Task: estimate the DFT-r2SCAN result for Sc3Bi2Se (Immm, No. 71).
Answer: lowest optical phonon at the zone centre (negative if imaginary) 52.42 cm⁻¹

Task: estimate the SOGGA result for LaPtSi3 (Fmm2, No. 42).
Answer: volume 17.8 Å³/atom

Task: estimate the DFT-PBEsol result for AuTaO3 (R-3c).
Answer: formation energy -1.71 eV/atom

Task: estimate the DFT-HSE06 result for SrCu2Te2 (I4/mmm, No. 139) (+2.4% [100] uniaxial strain).
Answer: lowest optical phonon at the zone centre (negative if imaginary) 38.90 cm⁻¹

Q: What does r2SCAN+rVV10 give for RuIrGa2 (Fm-3m, No. 225)?
A: The density of states within about 0.2 eV of the Fermi level is 0.264 states/eV per atom and the mean Fermi velocity is 8.898 10⁵ m/s.

Task: estimate the DFT-HSE06 result for ordered ScTe0.5S0.5 (P6_3/mmc, No. 194) (under biaxial strain of -2.4% in the (0001) plane).
Answer: volume 20.1 Å³/atom

Q: What does HSE06+D3 give for tellurium (P3_221, No. 154)?
A: The volume is 38.4 Å³/atom.

Q: What does PET-OMAD-S (machine-learned potential) give for MgZnI2 (P63/mmc)?
A: The volume is 37.9 Å³/atom.

Q: What does DFT-PBEsol give for CsRbLiInH6 (P3m1, No. 156) ((0001) biaxial strain, ε∥ = +1.6%, ε⊥ = 0)?
A: The energy relative to the unstrained cell is 1.184 meV/atom and the mean in-plane stress, positive in tension is 0.698 GPa.

Q: What does PET-OMat-S (machine-learned potential) give for AuCuZnAl (F-43m, No. 216) (remark: without LO-TO splitting)?
A: The highest zone-center phonon is 219 cm-1.

Q: What does LAK give for Al3NPAs (Imm2, No. 44) (+1% strain along the [010] axis, no transverse cell relaxation)?
A: The calculated smallest direct gap is 1.058 eV.

Measurements on unstrained InN (P63mc) find a thermal conductivity of 120 W/(m K) (295 K). Measurements on unstrained InN (wurtzite, P63mc) find a thermal conductivity of 1 W/(cm K) (300 K).
Q: What does DFT-r2SCAN give for cubic indium mononitride (under biaxial strain of +2.4% in the (001) plane)?
A: The lowest optical phonon at the zone centre (negative if imaginary) is 429.4 cm⁻¹, the mean lattice thermal conductivity at 300 K is 111.4 W/(m K), the lattice thermal conductivity across the c axis at 300 K is 113.2 W/(m K), the lattice thermal conductivity along the c axis at 300 K is 107.8 W/(m K) and the mean lattice thermal conductivity at 300 K with a single isotope of each element is 112.8 W/(m K).

Task: estimate the DFT-HSE06 result for Cs2HgSe (Fm-3m).
Answer: volume 41.4 Å³/atom

Task: estimate the HLE16 result for magnesium tin nitride (I-42d, No. 122).
Answer: mean electronic relative permittivity 5.098 and long-wavelength refractive index (mean over directions) 2.258

Q: What does MS-B86bl give for MgZr2Rh (P4mm, No. 99) (+0.5% [110] uniaxial strain)?
A: The density of states within about 0.2 eV of the Fermi level is 0.499 states/eV per atom, the mean Fermi velocity is 3.930 10⁵ m/s, the energy relative to the unstrained cell is 0.161 meV/atom and the uniaxial stress, positive in tension is 0.632 GPa.

Task: estimate the DFT-PBEsol result for W2Mo4Co3Ru (Amm2, No. 38) (remark: doubtful).
Answer: formation energy 0.10 eV/atom

Q: What does MN15-L give for Na2SrOsO6 (Fm-3m, No. 225)?
A: The electron effective mass is 0.72 m_e.

Q: What does r2SCAN+SOC give for Nb2IrPt5 (I4/mmm, No. 139) (-3% [100] uniaxial strain)?
A: The density of states within about 0.2 eV of the Fermi level is 0.871 states/eV per atom, the energy relative to the unstrained cell is 16.03 meV/atom and the uniaxial stress, positive in tension is -11.78 GPa.

Q: What does DFT-PBEsol give for Mo2Co (I4/mcm, No. 140)?
A: The resistivity at 300 K is 54.4 μΩ cm.

Q: What does DFT-PBEsol give for Sc6AlN7 (Immm, No. 71) (under biaxial strain of -0.8% in the (001) plane)?
A: The energy relative to the unstrained cell is 2.179 meV/atom and the mean in-plane stress, positive in tension is -4.088 GPa.

Task: estimate the AM05 result for CaPdO3 (R-3).
Answer: calculated smallest direct gap 1.333 eV

Q: What does DFT-r2SCAN give for AcGaF6 (R-3m) (at 8 GPa)?
A: The lattice constant a is 6.991 Å, the lattice constant c is 6.814 Å, the density is 7.094 g/cm³ and the mean distance to the nearest neighbour is 1.952 Å.

Q: What does HISS give for Ta3V3Se4 (Amm2, No. 38)?
A: The density of states within about 0.4 eV of the Fermi level is 0.539 states/eV per atom.

In the lab, TaAs (I41md) shows a highest zone-centre phonon of 261 cm⁻¹ (at room temperature, by polarised Raman scattering, on a single crystal).
Task: estimate the DFT-PBEsol result for WC-type tantalum monoarsenide (remark: without LO-TO splitting).
Answer: highest zone-center phonon 250 cm-1